{"compound": "AgGa2S3Br", "space_group": "Cm", "method": "DFT-PBEsol", "remark": "doubtful", "hole mass (harmonic mean over directions) [m_e]": 1.007}
{"compound": "Ir4CoFeMo2", "space_group": "Pmmm, #47", "system": "m/n superlattice, m = 1, n = 1", "method": "hybrid DFT (HSE06)", "volume [Å³/atom]": 13.3}
{"compound": "L21 Co2MnGe", "experimental value": "formation enthalpy = -127 kJ/mol (give or take 0.031, at 298 K, by direct synthesis calorimetry)", "method": "WC", "formation energy [eV/atom]": -0.26}
{"compound": "V2Ni3Pd3", "space_group": "Pmmm", "system": "1 + 1 superlattice", "method": "PET-OMat-S (machine-learned potential)", "bulk modulus [GPa]": 191}
{"compound": "Pt3Al3Ti2", "space_group": "R-3m, #166", "system": "m/n superlattice, m = 1, n = 1", "method": "PET-OMat-S (machine-learned potential)", "shear modulus (Hill average) [GPa]": 72.02, "Young's modulus (Hill average) [GPa]": 188.0, "Poisson's ratio (Hill average)": 0.305, "longitudinal speed of sound in a polycrystal [km/s]": 4.999, "transverse speed of sound in a polycrystal [km/s]": 2.648, "elastic Debye temperature [K]": 354.2}
{"compound": "CuLiBaO2", "space_group": "Imma, #74", "system": "m/n superlattice, m = 1, n = 1", "method": "DFT (r2SCAN)", "calculated band gap [eV]": 2.44}
{"compound": "Ir6WNb", "space_group": "P-3m1, #164", "system": "m/n superlattice, m = 2, n = 2", "method": "DFT (r2SCAN)", "volume [Å³/atom]": 14.7}
{"compound": "Al6TiZr", "space_group": "P4/nmm, #129", "system": "m/n superlattice, m = 2, n = 2", "method": "r²SCAN+rVV10", "volume [Å³/atom]": 16.3}
{"compound": "Li2BaO2", "space_group": "I41/amd, #141", "method": "DFT-PBEsol", "volume [Å³/atom]": 15.6}
{"compound": "NiPtCo4", "space_group": "P6/mmm, #191", "method": "PET-OMat-S (machine-learned potential)", "elastic constant C44 [GPa]": 38.52, "Poisson's ratio (Hill average)": 0.333, "longitudinal speed of sound in a polycrystal [km/s]": 5.024, "transverse speed of sound in a polycrystal [km/s]": 2.515, "elastic Debye temperature [K]": 368.0}
{"compound": "SrCaMgGa7", "space_group": "P-4m2", "system": "2 + 2 superlattice", "method": "PET-OMat-S (machine-learned potential)", "formation energy [eV/atom]": -0.39}
{"compound": "GaAu3Te4", "space_group": "I-42m, #121", "method": "hybrid DFT (HSE06)", "density of states within about 0.4 eV of the Fermi level [states/eV per atom]": 0.440}
{"compound": "HfZrO4", "space_group": "Pm", "system": "1 + 1 superlattice", "method": "hybrid DFT (HSE06)", "electron effective mass [m_e]": 1.11}
{"compound": "YLaN2", "space_group": "P4/mmm, #123", "system": "m/n superlattice, m = 3, n = 3", "method": "DFT-PBEsol", "density of states within about 0.4 eV of the Fermi level [states/eV per atom]": 0.150}
{"compound": "Sn2MgCaO6", "space_group": "C2/m, #12", "system": "m/n superlattice, m = 2, n = 2", "method": "DD-RSH-CAM", "calculated band gap [eV]": 5.45}
{"compound": "Mo3Cr3Si2", "space_group": "R32, #155", "system": "m/n superlattice, m = 1, n = 1", "method": "mBEEF", "formation energy [eV/atom]": -0.13}
{"compound": "holmium digallide", "space_group": "Fd-3m, #227", "method": "DFT-PBEsol", "remark": "doubtful: the cells may be in different spin or electronic states, so their differences needn't come from the stated change", "magnetic moment [μB/atom]": 1.18}
{"compound": "K2Tl2SeS", "space_group": "Pmc21, #26", "system": "m/n superlattice, m = 1, n = 1", "method": "DFT-PBEsol", "formation energy [eV/atom]": -0.71}
{"compound": "PbInTi4", "space_group": "Amm2, #38", "system": "m/n superlattice, m = 1, n = 1", "method": "rev-vdW-DF2", "remark": "doubtful: it includes the strain energy of another functional's geometry", "formation energy [eV/atom]": -0.10}
{"compound": "Fe3W", "space_group": "Cmcm, #63", "method": "TM", "remark": "doubtful: it includes the strain energy of another functional's geometry", "formation energy [eV/atom]": 0.08}
{"compound": "SnIr4Sc2Ge", "space_group": "P4/nmm, #129", "system": "m/n superlattice, m = 2, n = 2", "method": "hybrid DFT (HSE06)", "remark": "doubtful: it includes the strain energy of another functional's geometry", "formation energy [eV/atom]": -0.87}
{"compound": "Sc3SiS2", "space_group": "Immm, #71", "method": "DFT (r2SCAN)", "calculated band gap [eV]": 0.00}
{"compound": "In2SeS", "space_group": "P2/m, #10", "system": "m/n superlattice, m = 1, n = 1", "method": "hybrid DFT (HSE06)", "hole mass (harmonic mean over directions) [m_e]": 0.511, "median energy of the optical transitions [eV]": 4.638}
{"compound": "GaAl2Mn", "space_group": "P63/mmc, #194", "method": "PET-OMat-S (machine-learned potential)", "volume [Å³/atom]": 15.1}